Simulation summary

[DFT (r2SCAN)] CaNiPt3S5O3 in Cm (remark: not the ground state): largest spin moment on one atom = 1.452 μB
[mBEEF] InSb in P-6m2: energy of formation = 0.13 eV per atom [experimental value: InSb (zincblende, F-43m): formation enthalpy -30.5 kJ/mol (300 K)]
[DFT (PBEsol)] Sr3MgFe2O9 in P-3m1, -3% biaxial strain in the (0001) plane: net moment = 0.00 μB per atom
[DFT (PBEsol)] CaWMnP2 in I-4m2, -1% uniaxial strain along [100]: calculated band gap = 0.00 eV
[DFT (r2SCAN)] HfZr3SiC2 in Cmcm: energy of formation = -0.93 eV per atom
[DFT (LDA)] WAlS4 in Cmmm: density of states within about 0.2 eV of the Fermi level = 0.626 states/eV per atom
[hybrid DFT (HSE06)] Li3MgPd4Zn4 in Cm: calculated band gap = 0.00 eV
[DFT (LDA)] BaAlBO3F2 in P63/m, 12 GPa: calculated smallest direct gap = 7.014 eV [experimental value: BaAlBO3F2 (P-62c) at ambient pressure: optical gap 7.52 eV (UV absorption edge)]
[PET-OMat-S (machine-learned potential)] CaV2In4 in I4/mmm (remark: not the ground state; without LO-TO splitting): top optical phonon = 211 cm⁻¹
[PBEsol+DMFT] V5Co in Cmmm: largest lasting moment of a d shell in the paramagnet = 0.235 μB, largest instantaneous moment of a d shell = 1.908 μB, mass enhancement of the quasiparticles = 1.314
[hybrid DFT (HSE06)] YInTa2O8 in P2: onset of strong absorption (10 per μm) = 5.798 eV, reflectance at 589 nm = 12.01 %, refractive index at 589 nm = 2.061, extinction coefficient at 589 nm = 0.000, refractive index at 193 nm = 3.019, extinction coefficient at 193 nm = 0.561
[SevenNet-l3i5 (machine-learned potential)] TiCo4Al3 in I4/mmm (remark: without LO-TO splitting): top optical phonon = 330 cm⁻¹